DFT results

Formula  Symmetry  System  Functional  Remark  Result  experiment
ZrNF  P2₁/c, monoclinic  -  HSE06  -  magnetization M 0.0 μB per atom  -
Cu₃InTe₄  I4̄2m, tetragonal  -  r2SCAN  -  bulk modulus B0 55 GPa  -
Na₃GdBr₆  P2₁/c, monoclinic  (001) slab  r2SCAN+rVV10  -  E_vac − E_VBM 7.0 eV  -
BiHgO₃  R3̄c, rhombohedral  -  r2SCAN+rVV10  -  heat of formation -0.8 eV per atom  -
Hf₂Ti₃Si₄  P4₁2₁2, tetragonal  -  r2SCAN  -  heat of formation -0.9 eV per atom  -
RhAlSi  P21/m  (011) surface  r2SCAN  -  workfunction 4.5 eV  -
AgTa₂Te₄  Pm, monoclinic  -  r2SCAN+rVV10  -  lowest antisite pair formation energy 2.37 eV  -
SbSiTe₃  R3̄, rhombohedral  -  HSE06  -  theoretical Eg 1.0 eV  band gap = 0.6 eV (powder, optical absorption edge)
Ni₂Ge  P6₃/mmc, hexagonal  -  r2SCAN  -  heat of formation -0.2 eV per atom  Ni2Ge (Pnma): formation enthalpy = -110.1 kJ/mol, or -0.3804 eV/atom
Y₂SiTe  R3̄m, rhombohedral  neutral Te monovacancy (V_Te)  r2SCAN  -  change in net magnetic moment per vacancy 0.00 μB  -
SmPd2Al3  P6/mmm  -  r2SCAN  -  average volume per atom 18 A^3/atom  volume = 17.76 Å³/atom (diffraction)
Bi₂Sb₂Te₃  R3̄m, rhombohedral  neutral Te monovacancy (V_Te), Te-rich  r2SCAN+rVV10  -  E_f 1.8 eV  -
PbCN₂  Pnma, orthorhombic  N monovacancy (V_N)  the study of a defect (r2SCAN+rVV10, against HSE06's band edges)  -  formation energy of the defect with the Fermi level at mid-gap, under growth conditions that favour it 0.92 eV  -
Li₇Mg₆  R3̄m, rhombohedral  (112̄0) slab  r2SCAN  -  r2SCAN molecular adsorption energy of H₂ -0.07 eV  -
Ca4MgN  Cmcm  neutral N vacancy  r2SCAN+rVV10  -  change in net magnetic moment per vacancy -0.83 μB  -
Sr₄BiV₆MoO₂₂  P1, triclinic  pair: Mo V  a learned potential  -  lowest two-atom swap energy from a machine-learned potential (MLIP-relaxed cells, no DFT relaxation) -0.27 eV; MLIP energy of the most stable alternative ordering relative to the crystal (smallest cells, or any cell if clearly below the crystal, relaxed with the MLIP but not DFT) -11 meV per atom  -
Nb12AlSn3  Pmmm  -  r2SCAN  -  average volume per atom 18 A^3/atom  -
PtAg₅  C2/m, monoclinic  -  r2SCAN  -  heat of formation 0.0 eV per atom  -
UMn₄Al₈  I4/mmm, tetragonal  -  r2SCAN  -  magnetization M 0.6 μB per atom  -
Fe7InN2  Fm-3m  (110) surface  r2SCAN  -  surface formation energy 1.6 J m⁻²  -
Si₂BAs  I4̄2d, tetragonal  interstitial H atom (Hᵢ)  r2SCAN, against HSE06's band edges  -  defect donor level below the conduction band edge 0.12 eV; ionization energy of the deepest defect level, measured from the nearer band edge 0.12 eV; acceptor transition level relative to the valence band maximum 0.51 eV; defect formation energy of interstitial hydrogen in the +1 charge state for EF at the top of the valence band 1.39 eV  -
MoRe₂Se₄  P1, triclinic  As incorporated on the Se sublattice (As_Se)  the study of a defect (r2SCAN+rVV10, along one configuration coordinate)  -  acceptor emission bandwidth at RT 0.14 eV  -
La₃NbSi₆O₁₈  P1, triclinic  -  r2SCAN  -  average volume per atom 14 A^3/atom  -
inverse perovskite Sc₃InN  -  (100) slab  RPBE  -  H adsorption energy (RPBE) -0.75 eV  -
La₅InSe₄  I4/m, tetragonal  (310) slab  r2SCAN  on (310), next to In and La  r2SCAN E_act for H₂_ads dissociation 0.69 eV; dissociative adsorption barrier of gas-phase H₂ (r2SCAN) 0.506 eV; r2SCAN dissociative adsorption energy of H₂ (adjacent fragments) -0.23 eV; DFT-r2SCAN transition-state energy for bond cleavage in H₂ 0.51 eV  -
BiSe₂  C2/m, monoclinic  -  vdW-DF-cx  -  heat of formation -0.3 eV per atom  -
Cu2CdGeTe2Se2  C2  (31-1) surface  r2SCAN+rVV10  may be polar  surface formation energy 0.5 J m⁻²  -
Nd3BiO6  Ia-3  -  r2SCAN  -  density 7.11 g cm⁻³; energy relative to the most stable decomposition products 42 meV per atom  -
Ba2LaAsO6  Fm-3m  elements: As and La  PBEsol  -  lowest E_f(As_La + La_As) 3.39 eV  -
FeVMoO7  P-1  -  HSE06  -  magnetization M 0.0 μB per atom  -
KAgO  I4/mmm, tetragonal  -  HSE06  -  theoretical Eg 2.9 eV  -
CaNiO₃  P6₃/mmc, hexagonal  -  r2SCAN+U  -  magnetization M 0.0 μB per atom  -